NaH2As3O9 (P-1): calculated and measured properties

Volume
- calculated, r²SCAN: 11.55 Å³/atom
- calculated, SevenNet-l3i5 (machine-learned potential): 12.4 Å³/atom
- calculated, r2SCAN+rVV10: 11.32 Å³/atom
- calculated, GGA-PBEsol: 11.72 Å³/atom
- calculated, SevenNet-l3i5+D3(BJ) (machine-learned potential): 11.77 Å³/atom
- expt.: 11.56 Å³/atom (diffraction)